First-principles data

According to PBE+D3(BJ), PdPbBi (I4mm) (+1% biaxial strain in the (001) plane) has a density of states at the Fermi level of 0.424 states/eV per atom, an average band velocity magnitude at E_F of 8.622 10⁵ m/s, an energy difference ΔE with respect to the unstrained lattice of 1.617 meV/atom and an average of the two in-plane principal stresses (tension taken as positive) of 1.066 GPa.

Experiment gives unstrained GaAs (F-43m) a band gap of 1.42 eV (300 K). According to LDA, zinc-blende gallium monoarsenide (F-43m) (+0.8% uniaxial strain along [110]) has a calculated E_gap of 0.37 eV.

At the MACE-MPA-0 (machine-learned potential) level, Ba2PbSn3O9 (P4/mmm) shows a c44 of 79.26 GPa, a Poisson's ratio (Voigt–Reuss–Hill average) of 0.252, a v_L (polycrystal) of 5.686 km/s, a polycrystalline transverse sound velocity of 3.274 km/s and a Debye temperature (elastic) of 444.5 K.

According to PBE, Sn3C2Ge (I-4m2) (+1% uniaxial strain along [110]) (remark: doubtful) has an electronic density of states near the Fermi level (within about 0.2 eV) of 0.087 states/eV per atom.

According to PBEsol, LaBiAl2O6 (P4_2/mcm) has a length of lattice vector a of 5.309 Å, a unit-cell edge length c of 7.619 Å, a mass per unit volume of 7.700 g/cm³, an average nearest-neighbor distance of 2.016 Å, a shortest bond length from La to its first coordination sphere of 2.472 Å and a distance from lanthanum to the furthest atom in its first coordination sphere of 2.890 Å.

According to SevenNet-l3i5 (machine-learned potential), AuNi2Sn (Ama2) (remark: without LO-TO splitting) has a highest phonon wavenumber at q = 0 (without LO–TO splitting) of 194 cm^-1.

At the MACE-MPA-0 (machine-learned potential) level, Pb4Bi2O9 (P-3m1) (remark: without LO-TO splitting) shows a highest phonon wavenumber at q = 0 (without LO–TO splitting) of 584 cm^-1.

Experiment gives ZrO2 (tetragonal, P42/nmc) a smallest direct gap of 5.87 eV (film, nanostructure, 5 nm layers in Al2O3 nanolaminate, Al2O3 absorption subtracted, optical transmission and reflection). At the GW (G₀W₀@LDA) level, tetragonal zirconium(IV) oxide (at 6 GPa) shows a calculated smallest direct gap of 5.911 eV.

According to r2SCAN+D4, GdBi (Fm-3m) (+1.6% biaxial strain in the (111) plane, other dimensions held) (remark: doubtful) has an electronic density of states near the Fermi level (within about 0.2 eV) of 0.091 states/eV per atom and a spin polarisation near the Fermi level of 57.65 %.

According to PBE, Fe6GaBi (P-6m2) (spins alternating (0001) planes) has a mass per unit volume of 9.435 g/cm³ and an average nearest-neighbor distance of 2.530 Å.

At the PBE level, chalcopyrite lithium gallium diselenide shows a c13 of 30.65 GPa, a c33 of 52.34 GPa, a c44 of 26.81 GPa, a Poisson's ratio (Voigt–Reuss–Hill average) of 0.285, a v_L (polycrystal) of 3.850 km/s and a polycrystalline transverse sound velocity of 2.111 km/s.

At the LDA level, Mo2Se3Te (P3m1) shows a lowest optical-branch frequency at the BZ center (negative for an imaginary mode) of 26.97 cm^-1.

At the PBEsol level, a freestanding sheet of TiBr3 (titanium(III) bromide) (-0.75% uniaxial strain along a shortest lattice vector) shows a magnetization M of 0.25 μB per atom.

According to GW (G₀W₀@PBE), GeSiO4 (Cmmm) has a calculated smallest direct gap of 5.551 eV.

According to revPBE, LiMnNbO4 (P4_322) has a calculated E_gap of 1.27 eV.

In experiments on unstrained Cs2AgSbCl6 (Fm-3m), the volume is 30.32 Å³/atom (213 K, diffraction). At the PBEsol+D3(BJ) level, cubic caesium silver antimony chloride (+2% biaxial strain in the (110) plane) shows an average volume per atom of 28.9 Å³/atom.

According to r2SCAN, Si2GeO6 (C2) has a shortest bond length from Ge to its first coordination sphere of 1.735 Å and a distance from germanium to the furthest atom in its first coordination sphere of 1.738 Å.

At the PBE level, BaCaHf2O6 (P4/mmm) shows a lowest optical-branch frequency at the BZ center (negative for an imaginary mode) of -126.2 cm^-1.

At the PBE level, BaPbZrSnO6 (P4mm) shows a mass per unit volume of 7.337 g/cm³, an average nearest-neighbor distance of 2.215 Å, a length of lattice vector a of 4.197 Å, a unit-cell edge length c of 8.359 Å and a first-shell ⟨d⟩ at the Sn site of 2.038 Å.

According to r2SCAN+rVV10, TiMoSe2Te2 (P-6m2) (on the lattice of WMoSe2Te2) has a calculated E_gap of 0.00 eV.

When NiAl (Pm-3m) is measured, the C44 is 116.8 GPa (single crystal) and the Poisson's ratio is 0.31 (single crystal, aggregate average of measured single-crystal constants). According to PBE, B2 NiAl (Pm-3m) has a c44 of 117.8 GPa, a Poisson's ratio (Voigt–Reuss–Hill average) of 0.307, a v_L (polycrystal) of 6.601 km/s, a polycrystalline transverse sound velocity of 3.480 km/s and a Debye temperature (elastic) of 504.2 K.

At the PBE level, KLi2AuO2 (Ama2) shows an average volume per atom of 16.0 Å³/atom.

At the mBJ level, ScBiO3 (Cm) shows a calculated E_gap of 3.41 eV.

According to PBE, ReMn5Pt2 (P4/mmm) (+3% biaxial strain in the (001) plane) (remark: doubtful) has an energy difference ΔE with respect to the unstrained lattice of 15.95 meV/atom and an average of the two in-plane principal stresses (tension taken as positive) of 4.632 GPa.

At the PBEsol level, Zn2SeTe (P3m1) shows an average electron effective mass of 0.09 m0.

According to PBE, RuNiSi4 (P4/mmm) (+3% biaxial strain in the (110) plane) has an average volume per atom of 14.6 Å³/atom.

According to r2SCAN, W7Mo (C2/m) has an electronic density of states near the Fermi level (within about 0.2 eV) of 0.423 states/eV per atom.

At the r2SCAN level, KCaZrBiO6 (F-43m) (on the lattice of KCaZrNbO6) shows a calculated smallest direct gap of 2.974 eV.

According to r2SCAN, CeAsS (P4/nmm) (remark: doubtful: it includes the strain energy of another functional's geometry) has a formation energy from the elements of -1.78 eV per atom.

According to PBE, GaAl2PAs2 (Imm2) has a length of lattice vector a of 4.005 Å, a unit-cell edge length b of 12.00 Å, a unit-cell edge length c of 5.655 Å, a mass per unit volume of 3.721 g/cm³ and an average nearest-neighbor distance of 2.418 Å.

According to PBE+D3(BJ), Na2H2OSe (Pm) has an average electron effective mass of 0.35 m0.

According to PBEsol, Hf4ZrS10 (C2/m) has an electronic density of states near the Fermi level (within about 0.4 eV) of 0.225 states/eV per atom.